Computed values

Calculations on Lu1 Na1 O6 P2 (space group R3) with HISS yield a calculated energy band gap of 3.34 eV.

Calculations on TiAgZnGa (space group Pmmm) with HSE yield a calculated energy band gap of 0.00 eV.

With HSE03, we obtain for Cu2 Hg1 Ir1 (space group P4/mmm) (in the Cu2IrZn lattice) a calculated energy band gap of 0.00 eV.

Calculations on P1 Sn1 Sr1 (space group P4/nmm) with vdW-DF-cx yield a calculated energy band gap of 0.00 eV. In the lab, P1 Sn1 Sr1 (P4/nmm) shows a band gap of 0 eV (a metal, no gap).

Calculations on Ba1 Bi1 O6 Pt1 (space group P312) (uniaxially strained by +1% along [11-20]) with HSE yield a calculated energy band gap of 0.00 eV.

Calculations on CrCl3 (space group R-3c) with rSCAN yield a calculated energy band gap of 1.68 eV. As measured, CrCl3 (monoclinic layered, C2/m) has an optical gap of 3.1 eV (optical transmission).

Calculations on Al1 Hf1 Pd2 (space group I4/mmm) with M06-SX yield a calculated energy band gap of 0.00 eV. In experiments on Al1 Hf1 Pd2 (L2_1, Fm-3m), the band gap is 0 eV (a metal, no gap).

Calculations on Au1 Mg1 Rb1 Se2 (space group Cmme) with HISS+SOC yield a calculated energy band gap of 3.16 eV.